CaAu2Ag2 (space group I4/mmm); optB88-vdW; volume: 22.0 Å³ per atom
FeCoGe4 (space group Cmmm); HSE06 (remark: doubtful); volume: 16.8 Å³ per atom
YB2C2 (space group P4/mbm); MS-B86bl; volume: 10.3 Å³ per atom
SrCaO4 (space group C2/m); MS1 (remark: doubtful: it relaxed to a cell whose proportions differ from the given one's by over 8%); volume: 14.4 Å³ per atom
Pd2CdZn6 (space group P-62m); rev-vdW-DF2; volume: 15.4 Å³ per atom
Ag2CdVTe4 (space group I-42m), -0.5% uniaxial strain along [001]; N12; volume: 31.0 Å³ per atom
CsCl-type IrAl, -1.5% uniaxial strain along [001]; r2SCAN; volume: 13.3 Å³ per atom
WPt5 (space group P-62m); r2SCAN+SOC; volume: 15.2 Å³ per atom
Pd3Ni3GeSi2 (space group P-6); PBEsol; volume: 12.6 Å³ per atom
ordered Ga0.75Al0.25As0.25Sb0.75 (space group P3m1), -2% uniaxial strain along [11-20]; PBEsol; volume: 26.9 Å³ per atom
CaMg3Se4 (space group Cm), -2.4% uniaxial strain along [010]; r2SCAN; volume: 28.2 Å³ per atom
Au, +3% uniaxial strain along [001]; PBEsol; volume: 17.1 Å³ per atom [expt.: unstrained Au (Fm-3m): volume 16.96 Å³/atom (diffraction)]
CrIr (space group Pmma); vdW-DF3-opt1; volume: 12.8 Å³ per atom
CsCaP (space group P-62m); PET-MAD-S 1.6+D3(BJ) (machine-learned potential); volume: 32.1 Å³ per atom
GdAgO2 (space group R-3m); HSE06; volume: 17.3 Å³ per atom
In2B2O4SeS (space group Cm); optB88-vdW; volume: 17.9 Å³ per atom